r2SCAN+D3(BJ) run on ordered Rb0.5Li0.5Br in Immm, No. 71, (100)-oriented surface, 4.3-Å-thick slab finished: surface energy = 0.25 J/m2
HSE03 run on alpha-VSr2O4, potassium incorporated on the vanadium sublattice, site fraction 1/5 finished: net spin moment of the cell = 1 μB, largest spin moment on one atom = 0.594 μB
mBEEF run on Ru2CaCP in Cmcm, No. 63, (100)-oriented surface, 7.5-Å-thick slab (remark: doubtful: it includes the strain energy of another functional's geometry) finished: surface energy = 1.68 J/m2
rev-vdW-DF2 run on Al2Ga4InAs7 in R3m, No. 160, neutral missing arsenic atom (site 3 of 7), supercell of 42 atoms finished: computed gap between filled and empty levels = 0.000 eV
HSE run on HPbSeBr in C2/m, neutral H interstitial, 24-atom cell (remark: doubtful: a hybrid seldom loses a moment, so this one has probably kept a false state from its start) finished: computed widest gap near the Fermi level = 1.817 eV, computed gap between filled and empty levels = 0.000 eV, net spin moment of the cell = 0.000 μB, largest spin moment on one atom = 0.000 μB
BEEF-vdW run on AlGa4In3N8 in R3m, No. 160, neutral indium interstitial, 48-atom supercell, elemental reference states (remark: doubtful: it includes the strain energy of another functional's geometry) finished: defect formation energy = 6.06 eV
DSH run on Sr2SnO4 (strontium orthostannate) in P42/ncm, No. 138 finished: computed widest gap near the Fermi level = 5.976 eV, computed gap between filled and empty levels = 5.976 eV; vs observed: Sr2SnO4 (Cmce): optical gap 4.6 eV (roughly, at an unstated temperature, by optical absorption)
DFT-LDA run on TlK2Cl3 in Immm, No. 71 finished: volume = 29.0 Å³/atom
r2SCAN-L run on hcp Al in P63/mmc, Ga substituting for Al, 1 in 48 (remark: doubtful: it includes the strain energy of another functional's geometry) finished: substitution energy = 0.29 eV
mBJ run on LaOH in F-43m, No. 216, fluorine incorporated on the oxygen sublattice, site fraction 1/8 (remark: doubtful) finished: net spin moment of the cell = 1 μB
B1WC run on Bi2Li3Na2Cs in P3m1, No. 156 finished: computed band gap = 0.69 eV
HSE run on SiO2 (silica) in P212121, No. 19 finished: energy of formation = -2.93 eV/atom; vs observed: SiO2 (α): formation enthalpy -910.7 kJ/mol (single crystal, 298.15 K, calorimetry)
HSE run on NbSi7C8 in P-4m2, No. 115, neutral missing niobium atom, 64-atom supercell, elemental reference states (remark: doubtful: it includes the strain energy of another functional's geometry) finished: defect formation energy = 2.67 eV
r2SCAN+D3(BJ) run on Al2BaTe4 in P4/nbm, No. 125, (100)-oriented surface, 16.9-Å-thick slab finished: computed band gap = 2.20 eV
HSE run on Y2CaTe3 in P-3m1, No. 164, iodine incorporated on the tellurium sublattice (next to 3 Ca and 3 Y), site fraction 1/27 finished: density of states within about 0.4 eV of the Fermi level = 0.333 states/eV per atom
PET-OMat-S (machine-learned potential) run on Ga6CoLa in P4/mmm, No. 123, neutral gallium-on-lanthanum antisite, 32-atom supercell, elemental reference states (remark: doubtful: the cell's symmetry or starting geometry may have kept it from a lower structure) finished: defect formation energy = 3.27 eV